Calculated properties

RuIrCu₂Zn₄ (Amm2, #38) was studied in r2SCAN meta-GGA, where its volume equals 13 Å³ per atom. NaLiGd₂O₄ (P2/c, #13) was studied in r2SCAN meta-GGA, where its density equals 6.14 g/cm³, its energy above competing phases equals 22 meV/atom and its cohesive energy equals 5.75 eV/atom. Within r2SCAN meta-GGA, europium hydride chloride (EuHCl) (P4/nmm, #129) is found to have a calculated band gap of 0.5 eV. Ca₂Mn₅Ga₃ (I4/mmm, #139) was studied in r2SCAN meta-GGA, where its density equals 4.87 g/cm³, its cohesive energy equals 3.17 eV/atom and its states at Fermi level equals 0.446 per eV per atom. Within r2SCAN meta-GGA, RbCuVS4 (I-4) is found to have a largest atomic moment of 0.12 μB, a magnetisation of 0.03 T, a size of the spin polarisation at Fermi level of 7 % and a lead of parallel spins over the best other order of 4.2 meV per magnetic atom. YH3 (P63cm) was studied in GW (G0W0 from r2SCAN), where its calculated band gap equals 1.1 eV. In experiments on YH3 (P63cm), the optical gap is 2.66 eV (at room temperature, by optical transmission, on an epitaxial film). Within r2SCAN+rVV10, Tl4SnSe3S (Cc) is found to have a density of 7.44 g/cm³, an energy above competing phases of 9 meV/atom and a cohesive energy of 3.15 eV/atom. sodium arsenide (Na₃As) (P6₃cm, #185) was studied in r2SCAN meta-GGA, where its energy of formation equals -0.6 eV per atom. In the lab, Na3As (P63cm) shows a formation enthalpy of -200 kJ/mol (powder, experimental enthalpy quoted from thermochemical tables). Fe2HfN3 (R3m) was studied in r2SCAN meta-GGA, where its largest atomic moment equals 3.24 μB, its magnetisation equals 0.00 T and its size of the spin polarisation at Fermi level equals 0.0 %. LuNi₃Zn₂ (P6/mmm, #191) was studied in r2SCAN meta-GGA, where its bulk modulus equals 140 GPa. Within r2SCAN meta-GGA, AlRuReO₆ (P4₂nm, #102) is found to have a rise of pressure for each kelvin at fixed volume and 300 K by r2SCAN of 3.15 MPa/K. Within r2SCAN+U, KCr2F6 (P4mm) is found to have a density of 3.35 g/cm³ and a states at Fermi level of 0.161 per eV per atom. LiCrS (F4̄3m, #216) was studied in HSE06 hybrid DFT, where its net moment equals 0.0 μB per atom. Within r2SCAN+rVV10, Ag₃BiS₂Cl₂ (R3̄m, #166) is found to have a net moment of 0.0 μB per atom. Within r2SCAN+rVV10, FeGa₄N₅ (Cmc2₁, #36) is found to have a net moment of 0.0 μB per atom. 12R-Ba₄ZrRu₃O₁₂ was studied in r2SCAN meta-GGA, where its net moment equals 0.0 μB per atom.